Simulation summary

According to DFT-r2SCAN, the (11-20) surface plane of Ga$_3$AlN$_2$P$_2$ (R3m) (5.3 Å thick film) has a conduction band minimum below the vacuum level of 4.44 eV.
According to DFT-PBEsol, a neutral missing Pt atom (VPt) (site 4 of 7) in Ru-Pt compound Ru$_5$Pt$_7$ (Cm) (simulation box of 36 atoms) has an electronic density of states near the Fermi level (within about 0.4 eV) of 1.047 states/eV per atom.
According to DFT-HSE06, a substitutional Cu impurity at the Au site (CuAu) (site 2 of 2) in strontium gold arsenide (SrAuAs) (P-6m2) (1 out of 12) has a substitution energy of 0.24 eV.
At the DFT-r2SCAN level, a neutral missing Ta atom (VTa) (11-fold site) in tantalum ruthenium boride (TaRuB) (Pmma) (36-atom supercell, referenced to the pure elements) shows a ΔE$_f$ of 3.49 eV.
At the DFT-r2SCAN level, the (100) surface plane of Pd-Zn compound PdZn$_3$ (I4/mmm) (5.5 Å thick film) shows an average nearest-neighbor distance ⟨d$_{NN}$⟩ of 2.604 Å, a vertical distance between the film's topmost and bottommost nuclei of 3.743 Å and a shortest interatomic distance of 2.528 Å.
According to EV93, a neutral Zn interstitial in ZnV2O6 (Amm2) (36-atom cell) (remark: doubtful) has a total magnetization of the cell of 2.008 μB.
According to DFT-r2SCAN, the (100) surface plane of Ag$_2$TeI$_4$ (I4/m) (8.0 Å thick film) has an average nearest-neighbor distance ⟨d$_{NN}$⟩ of 2.771 Å, a vertical distance between the film's topmost and bottommost nuclei of 7.643 Å and a shortest interatomic distance of 2.721 Å.
According to DFT-r2SCAN, Mg substituting for V in corundum-type V2O3 (R-3c) (25% Mg) has a lattice constant a of 4.978 Å, a c of 13.79 Å, an average distance from the impurity site to the 6 nearest atoms of 2.086 Å and a ΔV$_{atom}$/V$_{atom}$ of -1.393 %.
According to DFT-PBEsol, AlGe$_2$Sb (I-42d) has a G$_H$ of 32.99 GPa, a polycrystalline Young's modulus (Hill) of 82.87 GPa, an elastic stiffness c11 of 86.34 GPa, an elastic stiffness c12 of 42.53 GPa, an elastic stiffness c13 of 40.54 GPa and an elastic stiffness c33 of 89.65 GPa.
According to GW (G0W0 from PBEsol), SnGe$_3$S$_2$Te$_2$ (Cm) has a theoretical bandgap energy of 0.38 eV.
Measurements on AuCu (P4/mmm) find a volume of 14.39 Å³/atom (diffraction). At the MACE-MPA-0 (machine-learned potential) level, L11 AuCu shows a volume of 15.4 A^3/atom.
At the DFT-HSE06 level, the (100) surface plane of La-Nb-Al compound LaNb$_2$Al$_4$ (I4/mmm) (7.0 Å thick film) (remark: doubtful: it includes the strain energy of another functional's geometry) shows a surface energy per unit area of 1.68 J m⁻².
At the rMS-RPBEl level, the La-In-Al compound La$_5$InAl$_4$ (P4/mmm) shows an electronic density of states near the Fermi level (within about 0.4 eV) of 0.506 states/eV per atom.
In the lab, GaSe (P63/mmc) shows a band gap of 1.98 eV (295 K, optical absorption). At the HSE06+D3(BJ) level, β-GaSe (P63/mmc) shows a theoretical largest spacing between adjacent energy levels near the Fermi level of 1.922 eV and a theoretical electronic gap between occupied and empty levels of 1.922 eV.
As measured, Cs2NaBiCl6 (Fm-3m) has a = 10.843 Å (298 K, diffraction). According to DFT-r2SCAN, cesium sodium bismuth chloride (Fm-3m) has a lattice constant a of 10.88 Å.
At the DFT-PBEsol level, the Mo-Mn-Cr-Fe compound Mo$_2$MnCr$_2$Fe (C2/m) shows a volume of 12.2 A^3/atom.